Calculations on the (111) surface of Li2O (Fm-3m) (13.4 Å film) with PBEsol+D3 yield an E_vac − E_VBM of 3.94 eV.
With PET-OMat-S+D3(BJ) (machine-learned potential), we obtain for HfSe6Zr2 (No. 148) an enthalpy of formation of -1.34 eV/atom.
With PBE+U, we obtain for a neutral O vacancy (2-fold site) in grattarolaite (Fe3PO7) (R3m) (33-atom cell) (remark: not the ground state) a total spin moment per cell of 44.99 μ_B and a largest local spin magnetic moment μ_spin of 4.283 μ_B.
In the lab, CaSi2 (3-layer polytype, R-3m) shows a band gap of 0 eV (metallic, no gap). With LDA (VWN), we obtain for EuGe2-type CaSi2 (P-3m1) a theoretical band gap Eg of 0.00 eV.
Calculations on S_As in AsMg3Sb (No. 6) (substituted fraction x = 1/6) with DFT (PBEsol) yield a theoretical width of the largest electronic gap close to EF of 0.391 eV and a theoretical highest occupied to lowest unoccupied eigenvalue gap of 0.000 eV.
With DFT-LDA, we obtain for BiVC2 (P3m1) an electronic DOS in a window of about ±0.4 eV centered on the Fermi energy of 0.473 states/eV per atom.
Calculations on 6R-tantalum(IV) sulfide with PBE+D3(BJ) yield an electronic DOS in a window of about ±0.2 eV centered on the Fermi energy of 0.543 states/eV per atom.
With DFT-LDA, we obtain for a C2HfNb(11-20) slab (No. 187) (slab thickness = 9.6 Å) an electronic DOS in a window of about ±0.2 eV centered on the Fermi energy of 0.617 states/eV per atom.
Calculations on a FeB-type titanium monosilicide(001) slab (No. 62) (slab thickness = 14.9 Å) with DFT (PBEsol) yield a work function φ of 4.13 eV.
With DFT (r2SCAN), we obtain for In substituting for Si in Na2CdSiO4 (C2221) (1 in 4) a lattice parameter a of 7.839 Å, a lattice parameter b of 8.134 Å, a c-axis lattice parameter of 7.300 Å, an avg. dopant–NN distance (4 neighbors) of 2.036 Å and a change in cell volume per atom of 2.914 %.
When AlGaO3 (alloy, R-3c) is measured, the band gap is 6.45 eV (film, XPS energy-loss onset). With DFT (PBE), we obtain for an AlGaO3(0001) slab (No. 148) (slab thickness = 17.7 Å) a theoretical band gap Eg of 3.84 eV.
As measured, MgSiO3 (bridgmanite, Pnma) has a shear modulus of 184.2 GPa. As measured, MgSiO3 (phase not stated) has a Young's modulus of 90 GPa (ceramic). Calculations on LiNbO3-type magnesium metasilicate with DFT (PBEsol) yield a hole conductivity effective mass (directional harmonic mean) of 1.759 m_0, a modulus of rigidity (Hill average) of 149.3 GPa, a modulus of elasticity (Hill average) of 369.2 GPa, an elastic stiffness c11 of 475.5 GPa and an elastic stiffness c12 of 158.9 GPa.
With DFT-LDA, we obtain for an AlGa3N2P2(010) slab (No. 8) (slab thickness = 8.8 Å) an EA of 4.18 eV.
With PW91, we obtain for Ca2O5STi2 (No. 38) an average electron effective mass of 0.88 m_0.
Calculations on a (001)-oriented slab of zirconium monocarbide (approximately 9 Å thick, with Mo on the outermost Zr sites) with DFT (PBEsol) yield a work function φ of 4.21 eV.
Calculations on As_Si in NbSi2Ti (No. 71) (+0.5% biaxial strain in the (001) plane (indexed on the ordered cell), 10% As doping) with DFT (PBEsol) yield an electronic DOS in a window of about ±0.4 eV centered on the Fermi energy of 0.507 states/eV per atom.